Within GFN1-xTB (tight binding), a neutral missing Se atom in 1T-PtSe2 (27-atom simulation cell, +1.6% equibiaxial strain parallel to (0001)) is found to have an average DOS within approximately ±0.4 eV of the Fermi level of 0.469 states/eV per atom.
Ta3Se3S (Cm) was studied in PBE, where its average DOS within approximately ±0.4 eV of the Fermi level equals 0.467 states/eV per atom.
Within r²SCAN, the (010) surface of GeSi4C (Imm2) (3.7 Å film) is found to have an average DOS within approximately ±0.2 eV of the Fermi level of 0.347 states/eV per atom.
Within SCAN, Rb2KAsClF5 (I4mm) (remark: doubtful: it includes the strain energy of another functional's geometry) is found to have a ΔE_mix vs. Fm-3m Rb2KAsF6 and Fm-3m Rb2KAsCl6 of -25.08 meV per atom.
Within PET-OMat-S (machine-learned potential), Ta on the Mo site (site 3 of 3) in W2Mo5 (C2/m) (substituted fraction x = 1/20) is found to have an energy of substitution of -0.53 eV.
A (100)-oriented surface of SnSi2Ge3 (Pmn2_1) (4.1 Å slab, dangling bonds saturated with H) was studied in HSE06@PBE, where its valence band maximum below the vacuum level equals 5.39 eV.
Bi substituting for As (7-fold site) in ZrAs2 (Pnma) (1 in 16) was studied in PBE, where its average DOS within approximately ±0.4 eV of the Fermi level equals 0.211 states/eV per atom.
Within PBE0, a neutral Bi antisite on the Sb site in BiSbSe3 (R3m) (35-atom simulation cell, -0.5% equibiaxial strain parallel to (0001)) is found to have a theoretical widest gap in the density of states around E_F of 0.938 eV and a theoretical E_gap (HOMO-LUMO) of 0.938 eV.
A (010)-oriented surface of PtCuSn2 (Pnnm) (3.5-Å-thick slab) was studied in PBEsol, where its average DOS within approximately ±0.2 eV of the Fermi level equals 0.401 states/eV per atom.
The (110) surface of Pb4SnSe5 (I4/mmm) (12.1 Å film) was studied in LDA (remark: doubtful: it includes the strain energy of another functional's geometry), where its surface energy equals 0.25 J/m^2.
Within PBE, the (010) surface of SnSi4C2Ge3 (Cm) (3.6 Å film) is found to have a valence band maximum below the vacuum level of 4.75 eV.
The (10-10) surface of WN (P63mc) (10.1 Å film) was studied in PBEsol, where its workfunction equals 4.95 eV. In experiments on WN (phase not stated), the work function is 5 eV (capacitor top electrode material).
Within PBE+D3(BJ), a (100)-oriented surface of Si2CGe (P-4m2) (15.6-Å-thick slab) (remark: doubtful: it includes the strain energy of another functional's geometry) is found to have a surface energy of 0.69 J/m^2.
ferroelectric LiTaO3 (R3c) was studied in PBE, where its theoretical lowest direct bandgap equals 3.836 eV. As measured, it has a smallest direct gap of 4.9 eV (298 K).
Within PBEsol, Co3Cu2AgSn2 (Pmm2) is found to have an enthalpy of formation of 0.10 eV per atom.
Within PBE, Zn on the Ga site in ordered Al0.75Ga0.25N (Pm-3m) (substituted fraction x = 1/4) is found to have a theoretical widest gap in the density of states around E_F of 2.203 eV and a theoretical E_gap (HOMO-LUMO) of 0.000 eV. Measurements on Al0.75Ga0.25N (alloy, wurtzite, P63mc) find a band gap of 5.25 eV (film, 300 K, deep-UV photoluminescence).